Calculated properties

| formula | symmetry | system | functional | remark | result | experimental value |
|---|---|---|---|---|---|---|
| CrSb | Pnma | at 10 GPa | DFT-r2SCAN | - | calculated energy band gap 0.0 eV | CrSb (P63/mmc) at ambient pressure: band gap 0 eV (metallic, no gap) |
| WAl3 | I4/mmm, #139 | - | DFT-r2SCAN | - | frequency of the lowest Γ-point optical mode (negative values denote imaginary frequencies) 193.3 cm⁻¹ | - |
| La-123 (Ba2LaCu3O7) | - | under uniaxial strain of -2% in the [001] direction | DFT-PBE | - | unit-cell parameter a 3.936 Å; b 3.997 Å; unit-cell parameter c 11.69 Å; D_calc 6.469 g/cm^3; average nearest-neighbor distance 2.132 Å; min. Cu–1NN distance 1.864 Å | Ba2LaCu3O7 (Pmmm): a = 3.897, b = 3.934, c = 11.791 Å (X-ray powder diffraction, on the paper's own axes) |
| Si4GeC3 | P-43m | +2% uniaxial strain along [111], other dimensions held | DFT-r2SCAN | - | total energy per atom referenced to zero strain 5.596 meV atom⁻¹; uniaxial stress (tension positive) 7.023 GPa | - |
| LaSbN2Cl2 | Pmm2 | on the lattice of LaSbN2Br2 | PBE+D3(BJ) | - | average nearest-neighbor distance 2.383 Å; Cl-site bond length averaged over the 2 nearest neighbours 2.750 Å | - |
| ScBN2 | P3m1, #156 | - | WC | - | average volume per atom 10 Å3/atom | - |
| Ta3Se2S4 | - | sheet | DFT-r2SCAN | doubtful: it includes the strain energy of another functional's geometry | E_f -1.1 eV atom⁻¹ | - |
| WMoO6 | Fm-3m, #225 | - | DFT-PBEsol | - | calculated energy band gap 0.2 eV | - |
| W2S3Se | Cm, #8 | under an applied pressure of 4 GPa | PBE+D3(BJ) | - | average volume per atom 17 Å3/atom | - |
| LiCoPO4 | R-3, #148 | - | DFT-PBE | not the ground state | E_f -1.8 eV atom⁻¹ | - |
| AlC | P6_3/mmc, #194 | - | vdW-DF2 | - | average volume per atom 13 Å3/atom | - |
| WMo3S6Te2 | Imm2 | - | PET-OMAD-S+D3(BJ) (machine-learned potential) | - | bulk modulus B0 73 GPa | - |
| MoFeGa2Ge2 | P-4m2, #115 | - | PET-OMat-S (machine-learned potential) | - | frequency of the lowest Γ-point optical mode (negative values denote imaginary frequencies) 55.05 cm⁻¹ | - |
| CaZnO2 | P-4m2, #115 | biaxially strained by +1.5% in the (001) plane | DFT-PBEsol | - | out-of-plane strain normal to (001) -3.430 % | - |
| rock-salt YP | Fm-3m, #225 | - | DFT-r2SCAN | - | average volume per atom 23 Å3/atom | volume 22.69 Å³/atom (diffraction) |
| zinc-blende AlP | - | - | DFT-PBEsol | - | calculated Eg^dir 3.122 eV | smallest direct gap 3.62 eV |